First-principles data

We ran PBEsol on GaRhRuNb (P4mm, no. 99) and found that its elastic stiffness constant C13 is 208.8 GPa, its elastic stiffness constant C33 is 284.5 GPa, its elastic stiffness constant C44 is 102.3 GPa, its Drude ħω_p (rms average over x, y and z) is 4.772 eV, its ħω_p,ab is 4.971 eV and its Drude plasma energy ħω_p along the c axis is 4.348 eV.

When La2Se2S (P-3m1) is calculated with SevenNet-l3i5 (machine-learned potential) (remark: doubtful: it relaxed to a cell whose proportions differ from the given one's by over 8%), the elastic stiffness constant C44 is 32.29 GPa, the Poisson's ratio from the Hill-averaged bulk and shear moduli is 0.409, the longitudinal sound velocity vl (polycrystalline) is 3.686 km s⁻¹, the polycrystalline transverse sound velocity is 1.446 km s⁻¹ and the elastic Debye temperature θD is 160.1 K.

We ran PBEsol on ε-ZrH2 (I4/mmm) (remark: without LO-TO splitting) and found that its highest-frequency Γ mode without LO–TO splitting is 1303 cm⁻¹.

We ran PET-OMat-S+D3(BJ) (machine-learned potential) on Rb2Sb2Al2O7 (P-3m1, no. 164) and found that its volume per atom is 18 Å3/atom.

When YLiSe2 (R-3m, no. 166) is calculated with PBEsol, the elastic stiffness constant C33 is 68.79 GPa, the elastic stiffness constant C44 is 22.08 GPa, the Poisson's ratio from the Hill-averaged bulk and shear moduli is 0.243, the longitudinal sound velocity vl (polycrystalline) is 4.191 km s⁻¹, the polycrystalline transverse sound velocity is 2.442 km s⁻¹ and the elastic Debye temperature θD is 286.8 K.

We ran PBEsol on AgLu (Pm-3m, no. 221) and found that its theoretical density is 10.91 g/cm^3, its average nearest-neighbor distance ⟨dNN⟩ is 3.035 angstrom, its a-axis lattice constant is 3.504 angstrom and its mean distance between the silver site and the 8 closest atoms is 3.035 angstrom. When it is measured, a = 3.54 Å (CsCl type, 298 K).

When WHfC2 (P-6m2) is calculated with SevenNet-0 (machine-learned potential), the formation enthalpy is -0.3 eV atom⁻¹.

When NiTaSi (F-43m, no. 216) (on the lattice of HfNiSi) is calculated with WC, the net magnetic moment μ is 0.0 μB per atom.

We ran PBEsol on Li4Zn4AsP3 (P-43m) and found that its volume per atom is 16 Å3/atom.

When rocksalt ZrC is calculated with PBEsol, the Poisson's ratio from the Hill-averaged bulk and shear moduli is 0.210, the longitudinal sound velocity vl (polycrystalline) is 8.308 km s⁻¹, the polycrystalline transverse sound velocity is 5.035 km s⁻¹ and the elastic Debye temperature θD is 709.3 K. In the lab, it shows a Poisson's ratio of 0.2 (single crystal, 298 K), a longitudinal speed of sound of 8.24 km/s (298 K) and a Debye temperature of 690 K (NaCl type, from elastic constants).

When ZrGeC2 (P3m1, no. 156) is calculated with PBEsol, the G_VRH is 54.45 GPa, the Young's modulus E in the Hill approximation is 145.8 GPa, the elastic stiffness constant C11 is 256.3 GPa, the elastic stiffness constant C12 is 93.25 GPa and the elastic stiffness constant C13 is 113.2 GPa.

When zincblende AlP (F-43m, no. 216) is calculated with PBEsol, the volume per atom is 20 Å3/atom.

We ran revPBE on ZrTi2TaN4 (P4mm) and found that its electronic DOS in a window of about ±0.2 eV centered on the Fermi energy is 0.419 states/eV per atom.

When MoWTaC2 (R3m, no. 160) is calculated with PET-OMat-S (machine-learned potential), the formation enthalpy is -0.2 eV atom⁻¹.

When face-centered cubic Pd (+1.5% biaxial strain in the (001) plane) is calculated with PBEsol, the phonon resistivity ρph perpendicular to c at room temperature is 8.274 μΩ·cm, the phonon-induced electrical resistivity in the c direction at room temperature is 8.728 μΩ·cm, the electron-phonon interaction constant lambda is 0.358 and the electron MFP at room temperature is 7.303 nm. Experiment gives unstrained Pd (Fm-3m) a resistivity of 11 μΩ cm (293 K) and a resistivity of 10.8 μΩ cm (293 K).

We ran PBEsol on CrB-type NbB (Cmcm, no. 63) (+0.5% uniaxial strain along [010]) and found that its wavenumber of the lowest-lying optical phonon at the Brillouin zone centre (negative if imaginary) is 229.5 cm⁻¹, its electron-phonon interaction constant lambda is 0.234 and its electron MFP at room temperature is 16.66 nm.

We ran vdW-DF-C09 on MoP (P-6m2) and found that its electronic DOS in a window of about ±0.2 eV centered on the Fermi energy is 0.386 states/eV per atom and its avg. Fermi velocity vF is 6.265 10⁵ m/s.

We ran PET-MAD-S 1.6 (machine-learned potential) on V2Ta Laves phase (Fd-3m, no. 227) and found that its incompressibility is 171 GPa. As measured, it has a bulk modulus of 194 GPa (resonant ultrasound spectroscopy).

When rock-salt CaSe (Fm-3m) (+1.2% biaxial strain in the (001) plane) is calculated with PBEsol, the longitudinal sound velocity vl (polycrystalline) is 4.911 km s⁻¹, the polycrystalline transverse sound velocity is 2.949 km s⁻¹ and the elastic Debye temperature θD is 329.1 K.

We ran GFN1-xTB (tight binding) on zincblende BAs and found that its volume per atom is 13 Å3/atom. In the lab, it shows a volume of 13.63 Å³/atom (diffraction).

We ran PET-OMAD-S (machine-learned potential) on Ni2Ga3 (P-3m1, no. 164) (remark: without LO-TO splitting) and found that its highest-frequency Γ mode without LO–TO splitting is 269 cm⁻¹.

When LuOF (R-3m, no. 166) is calculated with PBEsol, the G_VRH is 69.32 GPa, the Young's modulus E in the Hill approximation is 181.1 GPa, the elastic stiffness constant C11 is 255.3 GPa, the elastic stiffness constant C12 is 115.4 GPa and the elastic stiffness constant C13 is 111.0 GPa.

When VZrC2 (P4/mmm, no. 123) is calculated with PET-OMat-S (machine-learned potential), the volume per atom is 11 Å3/atom.

When TaTiN (P3m1, no. 156) is calculated with PBEsol, the volume per atom is 13 Å3/atom.

We ran PET-MAD-S 1.6 (machine-learned potential) on TiIr2W (P4/mmm, no. 123) and found that its formation enthalpy is -0.6 eV atom⁻¹.

We ran PBEsol on Sc3GaN4 (R-3m) and found that its volume per atom is 11 Å3/atom.

We ran r²SCAN on Mo2CSi (P-6m2) and found that its elastic stiffness constant C13 is 184.2 GPa, its elastic stiffness constant C33 is 541.7 GPa, its elastic stiffness constant C44 is 206.3 GPa, its Drude ħω_p (rms average over x, y and z) is 3.972 eV, its ħω_p,ab is 3.488 eV and its Drude plasma energy ħω_p along the c axis is 4.796 eV.

We ran PET-OMat-S (machine-learned potential) on AgRhRu2 (P3m1, no. 156) and found that its formation enthalpy is 0.2 eV atom⁻¹.

We ran LDA on NiAs-type PdTe (-0.75% biaxial strain in the (0001) plane) and found that its volume per atom is 20 Å3/atom. Measurements on unstrained PdTe (P63/mmc) find a volume of 21.17 Å³/atom (diffraction).

When InAg2Mg (Fm-3m, no. 225) is calculated with PBEsol, the elastic stiffness constant C44 is 56.44 GPa and the Poisson's ratio from the Hill-averaged bulk and shear moduli is 0.365.

We ran PBE on HgRb2O2 (I4/mmm, no. 139) (on the lattice of Cs2HgO2) (remark: doubtful) and found that its directionally averaged hole effective mass (harmonic mean) is 2.925 mₑ.

We ran r²SCAN on SnSi5 (I-4m2, no. 119) (+3% biaxial strain in the (001) plane) and found that its a-axis lattice constant is 4.090 angstrom, its c is 16.55 angstrom, its theoretical density is 3.109 g/cm^3, its average nearest-neighbor distance ⟨dNN⟩ is 2.441 angstrom, its minimum first-shell distance around Si is 2.413 angstrom and its longest Si bond length in the first coordination shell is 2.573 angstrom.